First-principles data

Calculations on trigonal GeSi₁₀C in P3m1 (-2% biaxial strain in the (0001) plane) with AM05 yield a volume of 18.0 Å³ per atom.
With r2SCAN+D3(BJ), we obtain for hexagonal InGaSSe in P6₃mc a volume of 25.4 Å³ per atom.
With PET-MAD-S 1.6 (machine-learned potential), we obtain for monoclinic GaAl₄BP₆ in Cm a bulk modulus of 89 GPa.
Calculations on delafossite PdCoO₂ (+1.5% uniaxial strain along [1-100]) with HISS (remark: without LO-TO splitting) yield a highest zone-center phonon of 788 cm⁻¹. Experiment gives unstrained PdCoO2 (delafossite, R-3m) a highest zone-centre phonon of 730 cm⁻¹ (single crystal).
Calculations on tetragonal BaSnN₂ in I-42d with r²SCAN yield a static dielectric constant of 18.0.
With GGA-PBEsol, we obtain for GaBP2 in Cm a calculated band gap of 0.43 eV.
Calculations on tetragonal Sr₂CaLaIr in P4/mmm with BLYP (remark: without LO-TO splitting) yield a highest zone-center phonon of 150 cm⁻¹.
With RPA@r2SCAN, we obtain for Ta2NbAu6 in R-3m an energy of mixing from NbAu2 and TaAu2 in the P6/mmm structure of 1.725 meV/atom.
Calculations on Zn2HgAsI3 in Pm (+2.4% biaxial strain in the (010) plane) with HSE yield a longest distance from Hg to its first shell of neighbours of 2.509 Å and a strain normal to the (010) plane of -0.617 %.
With GGA-PBEsol, we obtain for Hg2Zn4S5Se in R3m an elastic constant C13 of 47.10 GPa, an elastic constant C33 of 128.4 GPa, an elastic constant C44 of 22.19 GPa, a Poisson's ratio (Hill average) of 0.337, a longitudinal speed of sound in a polycrystal of 4.199 km/s and a transverse speed of sound in a polycrystal of 2.084 km/s.
Calculations on layered LiCoO2 in R-3m (+3.6% uniaxial strain along [1-100], other dimensions held) with r2SCAN+rVV10 yield a calculated band gap of 1.75 eV.
With EAM (force field), we obtain for tetragonal ordered W₂.₅Mo₀.₅Al in P-4m2 (remark: without LO-TO splitting) a highest zone-center phonon of 307 cm⁻¹.
Calculations on triclinic PdPt₂TeS₄Se in P1 with SOGGA (remark: doubtful: it includes the strain energy of another functional's geometry) yield an energy of mixing from Pt3TeS4Se and Pd3TeS4Se in the R3 structure of 5.708 meV/atom.
With WC, we obtain for tetragonal CrSi₂ in P4/mmm (remark: not the ground state) a density of states within about 0.2 eV of the Fermi level of 0.526 states/eV per atom, a mean Fermi velocity of 3.505 10⁵ m/s, a spin polarisation near the Fermi level of -23.95 % and a largest spin moment on one atom of 1.522 μB.
With r²SCAN, we obtain for rhombohedral Zn₃Al₂Te₆ in R3 a volume of 30.4 Å³ per atom.
Calculations on trigonal Ga₄Al₂PSb₅ in P3m1 with r²SCAN (remark: without LO-TO splitting) yield a highest zone-center phonon of 347 cm⁻¹.